- CaB₆ [#221]: AM05 volume 10.1 Å³ per atom [experiment: volume 10.17 Å³/atom (diffraction)]
- In2CO [P3m1]: DFT (LDA) volume 15.9 Å³ per atom
- AlPO₄ [#82], under uniaxial strain of -1.2% in the [110] direction: AM05 volume 14.6 Å³ per atom [experiment: unstrained AlPO4 (P3121): volume 12.89 Å³/atom (diffraction)]
- LaYN₂ [#12]: WC volume 16.4 Å³ per atom
- rock-salt KF: SCAN volume 18.6 Å³ per atom [experiment: volume 19.11 Å³/atom (diffraction)]
- In₆SbAs₅ [#156], under uniaxial strain of -2% in the [0001] direction: DFT (r2SCAN) volume 29.3 Å³ per atom
- Fe₂PtNi [#10], under uniaxial strain of -1.5% in the [010] direction: DFT (PBE) volume 12.7 Å³ per atom
- Mg₂HgZnO₄ [#123]: DFT (PBEsol) volume 11.2 Å³ per atom
- MgSnO₂ [#11]: r²SCAN+D3(BJ) volume 15.6 Å³ per atom
- NiCr₂O₄ [#227], +3% (001) biaxial strain: MACE-MPA-0 (machine-learned potential) volume 11.0 Å³ per atom [experiment: unstrained NiCr2O4 (Fd-3m): volume 10.24 Å³/atom (302 K, diffraction)]
- HfZr₂TiO₈ [#25]: PET-OMat-S (machine-learned potential) volume 11.1 Å³ per atom
- NbP [#109], -2% (001) biaxial strain: DFT (PBEsol) volume 15.2 Å³ per atom
- TaOS [#31]: DFT (PBE) volume 15.7 Å³ per atom
- ScInAl₂As₄ [#139]: DFT (r2SCAN) volume 20.4 Å³ per atom
- AgAl [P-6m2], +2.4% uniaxial strain along [0001]: SevenNet-0 (machine-learned potential) volume 17.1 Å³ per atom [experiment: unstrained AgAl (R-3m): volume 17.18 Å³/atom (diffraction)]
- C15 NaPt2 [Fd-3m]: DFT (r2SCAN) volume 17.7 Å³ per atom [experiment: volume 17.45 Å³/atom (diffraction)]
- Fe5Co4Pd [P4/mmm], -1% biaxial strain in the (001) plane: EAM (force field) (remark: doubtful: it relaxed to a cell whose proportions differ from the given one's by over 8%) volume 11.7 Å³ per atom
- Sc₄AlGaN₆ [#129], +0.75% (100) biaxial strain: PET-OMAD-S (machine-learned potential) volume 10.6 Å³ per atom
- Ir₂PtNiAl₄ [#6]: SevenNet-0 (machine-learned potential) volume 13.8 Å³ per atom
- CoAgCu [#156]: DFT (PBEsol) volume 13.0 Å³ per atom
- BaGdSi₄ [#71]: SevenNet-0 (machine-learned potential) (remark: doubtful: it relaxed to a cell whose proportions differ from the given one's by over 8%) volume 22.6 Å³ per atom
- ZrGe₃Si₂N₈ [#6]: PET-MAD-S 1.6 (machine-learned potential) volume 12.4 Å³ per atom
- SnPbGe₂ [#115], under uniaxial strain of -0.75% in the [100] direction: DFT (PBE) volume 31.6 Å³ per atom
- MgSnN₂ [#166]: MACE-MPA-0 (machine-learned potential) volume 15.8 Å³ per atom
- HfRhGe [#189], -1% (0001) biaxial strain: SevenNet-0 (machine-learned potential) volume 16.6 Å³ per atom
- Pb3ZrTi2O9 [P4/mmm]: DFT (r2SCAN) volume 13.0 Å³ per atom
- TaNbGe₂Si₂ [#8]: DFT (PBEsol) volume 15.2 Å³ per atom
- AlWMo₂ [#10]: PET-OMat-S (machine-learned potential) volume 15.6 Å³ per atom
- Mg₃CdHg₄O₈ [#6]: MACE-MPA-0 (machine-learned potential) volume 15.7 Å³ per atom
- KNbCl6 [F-43m], +0.8% biaxial strain in the (001) plane: DFT (LDA) volume 26.9 Å³ per atom
- W₂MoS₅Se [#8], under uniaxial strain of -1% in the [010] direction: PET-MAD-S 1.6+D3(BJ) (machine-learned potential) volume 18.1 Å³ per atom
- Ge₃Si₃N₈ [#174], +2% (0001) biaxial strain: DFT (PBE) volume 12.0 Å³ per atom